Simulation summary

PBE+D3 gives hexagonal perovskite Ba5Nb4O15 a volume per atom of 14.3 Å^3/atom. In experiments on it, the volume is 14.28 Å³/atom (298 K, diffraction).
DFT-r2SCAN gives Tl2CeP2S7 (P21/c) a volume per atom of 26.4 Å^3/atom. When Tl2CeP2S7 (P21/c) is measured, the volume is 25.06 Å³/atom (175 K, diffraction).
PBE+D3 gives alpha-Zr (P63/mmc) a volume per atom of 22.4 Å^3/atom. Measurements on it find a volume of 23.28 Å³/atom (diffraction).
optB86b-vdW predicts that Ca3Fe2Si3O12 (Ia-3d) has a volume per atom of 11.1 Å^3/atom. When it is measured, the volume is 10.96 Å³/atom (diffraction).
AM05 predicts that delta-AuSn has a volume per atom of 22.5 Å^3/atom. In experiments on AuSn (P63/mmc), the volume is 22.35 Å³/atom (diffraction).
PET-OMat (a learned potential that was trained on PBE), at its own relaxed structure and not DFT's predicts that Ru2MnGe (Fm-3m) has a volume per atom of 13.5 Å^3/atom.
DFT-PBE predicts that RuGa2 (Fddd) has a volume per atom of 14.4 Å^3/atom.
DFT-PBE predicts that spinel ZnFe2O4 (Fd-3m) has a volume per atom of 10.9 Å^3/atom. Experimentally, it has a volume of 10.74 Å³/atom (diffraction).
SCAN predicts that CePt (Cmcm) has a volume per atom of 23.1 Å^3/atom. As measured, it has a volume of 23.78 Å³/atom (diffraction).
DFT-PBEsol predicts that zinc-blende CuCl (F-43m) has a volume per atom of 18.5 Å^3/atom. When it is measured, the volume is 19.90 Å³/atom (diffraction).
revPBE+D3 predicts that In(OH)3 (R-3) has a volume per atom of 9.2 Å^3/atom.
optB86b-vdW predicts that PrPt (Pnma) has a volume per atom of 24.2 Å^3/atom.
r2SCAN+rVV10 predicts that beta-UO3 (P21) (remark: it relaxed far from the starting structure) has a volume per atom of 14.3 Å^3/atom. As measured, UO3 (Pm-3m) has a volume of 17.82 Å³/atom (diffraction).
r2SCAN+D3 gives tetragonal Ru2Ge3 a volume per atom of 15.1 Å^3/atom. As measured, it has a volume of 14.76 Å³/atom (diffraction).
vdW-DF-cx gives K2O2 (Cmce) a volume per atom of 18.8 Å^3/atom. Experimentally, it has a volume of 19.10 Å³/atom (diffraction).
DFT-HSE06 gives rock-salt LiBr (Fm-3m) a volume per atom of 20.6 Å^3/atom. Measurements on it find a volume of 20.81 Å³/atom (diffraction).
DFT-PBE predicts that Er3Al5O12 garnet has a volume per atom of 10.9 Å^3/atom. Experiment gives it a volume of 10.72 Å³/atom (102 K, diffraction).
optB86b-vdW gives Zr2Co (I4/mcm) a volume per atom of 17.9 Å^3/atom. In the lab, it shows a volume of 18.62 Å³/atom (diffraction).
AM05 gives srebrodolskite (Ca2Fe2O5) a volume per atom of 12.1 Å^3/atom. In the lab, Ca2Fe2O5 (Pnma) shows a volume of 12.46 Å³/atom (diffraction).
revTPSS predicts that Cu2O(SO4) (C2/m) has a volume per atom of 12.2 Å^3/atom. Experiment gives it a volume of 11.94 Å³/atom (diffraction).
r2SCAN0 predicts that Bi6Cu3S10I (Pnma) has a volume per atom of 24.1 Å^3/atom. Measurements on Bi6Cu3S10I (Pnma) find a volume of 23.98 Å³/atom (296 K, diffraction).
PET-OMATPES (a learned potential that was trained on r2SCAN), at its own relaxed structure and not DFT's predicts that WAl4 (Cm) has a volume per atom of 15.8 Å^3/atom.
revPBE gives skutterudite CeRu4Sb12 a volume per atom of 24.6 Å^3/atom.
rVV10 gives AuCl3 (P21/c) a volume per atom of 25.9 Å^3/atom. In the lab, it shows a volume of 26.81 Å³/atom (diffraction).